DFT results

With AM05, we obtain for orthorhombic ZnLa (Imma) a mean density of states in a window of roughly ±0.2 eV centred on EF of 0.831 states/eV per atom and an average band velocity magnitude at EF of 3.964 10⁵ m/s.
Calculations on YInNb2O8 (P2) with DFT (PBEsol) (remark: doubtful: the cell and its end members may not have kept one structure) yield a mixing energy relative to InNbO₄ and YNbO₄ in the P2/c structure of 23.14 meV/atom.
With HSE06 hybrid DFT, we obtain for BaScSiF (P4/nmm) a computed E_gap of 1.4 eV.
With DFT (PBEsol), we obtain for rhombohedral ordered Ba₀.₅Sr₀.₅Te (R3̄m) (+3% uniaxial strain along [11-20], other dimensions held) a computed minimum direct band gap of 2.034 eV.
Calculations on rhombohedral ordered In₀.₂₅Ga₀.₇₅P₀.₇₅Sb₀.₂₅ (R3m) with GAM yield a computed E_gap of 0.0 eV.
Calculations on monoclinic AuAs₃O₈ (C2/m) with SevenNet-0 (machine-learned potential) yield a mean atomic volume of 15 A^3/atom.
With r2SCAN meta-GGA, we obtain for trigonal Ca₃Se₂Te (P3̄m1) a ρ of 3.972 g cm⁻³, an average nearest-neighbour interatomic distance of 3.024 Å, a lattice parameter a of 4.304 Å, a unit cell dimension c of 10.57 Å and an average Ca-site bond length (6 nearest neighbors) of 3.048 Å.
With SevenNet-0 (machine-learned potential), we obtain for TiTaMo6 (Amm2) a G_VRH of 35.13 GPa, a modulus of elasticity (Hill average) of 100.1 GPa, a Poisson's ratio (Voigt–Reuss–Hill average) of 0.424, a polycrystalline longitudinal sound velocity of 5.085 km s⁻¹, a transverse acoustic velocity vT in polycrystalline form of 1.846 km s⁻¹ and a θD from the mean sound velocity of 246.7 K.
Calculations on BaGe2 (I41/amd) (on the lattice of BaSi2) with r2SCAN-L yield a mean density of states in a window of roughly ±0.2 eV centred on EF of 0.339 states/eV per atom.
Calculations on CaGa2SiP4 (I-42m) with DFT (PBEsol) yield a c33 of 63.23 GPa, a c44 of 31.24 GPa, a max. Γ phonon freq. (computed cell) of 480.9 1/cm, a Poisson's ratio (Voigt–Reuss–Hill average) of 0.373, a polycrystalline longitudinal sound velocity of 5.410 km s⁻¹ and a transverse acoustic velocity vT in polycrystalline form of 2.433 km s⁻¹.
With DFT (PBEsol), we obtain for hexagonal TiN (titanium nitride) (P6̄2m) a mean density of states in a window of roughly ±0.2 eV centred on EF of 0.859 states/eV per atom.
With DFT (PBEsol), we obtain for tetragonal ordered Hf₀.₅Ti₀.₅IrAuGa (P4̄m2) a wavenumber of the lowest-lying optical phonon at the Brillouin zone centre (negative if imaginary) of 57.66 1/cm, an ab-plane electron-phonon resistivity at 300 K of 99.94 μΩ·cm, a ρc (phonon-limited, 300 K) of 231.0 μΩ·cm, a λe-ph of 0.623 and a 300 K electron mean free path of 3.233 nm.
Calculations on tetragonal AuNiIr₄ (P4/mmm) with HSE06 hybrid DFT yield a formation energy per atom of 0.2 eV per atom.
Measurements on CoFe0.5Al0.5 (Pm-3m) find an ordered moment of 2.68 μB (film, 10 nm, for Fe, 300 K, XMCD sum rules). Calculations on cubic AlFeCo₂ (Fm3̄m) (+1.5% uniaxial strain along [111]) with optB88-vdW yield a mean density of states in a window of roughly ±0.2 eV centred on EF of 0.284 states/eV per atom, an average band velocity magnitude at EF of 5.953 10⁵ m/s, a spin polarization ratio near the Fermi energy of 51.35 %, a highest spin magnetic moment among all atomic sites of 2.702 μB, a strain energy of 2.395 meV/atom and a uniaxial stress (tension positive) of 4.516 GPa.
With vdW-DF2, we obtain for VPtAl2 (P4/mmm) a resistivity–mean free path product in the basal plane of 12.34 10⁻¹⁶ Ω m² and a bulk resistivity × MFP, c direction of 11.77 10⁻¹⁶ Ω m².
With r2SCAN meta-GGA, we obtain for tetragonal CsCaCl₃ (cesium calcium chloride) (P4/mbm) a mean atomic volume of 32 A^3/atom.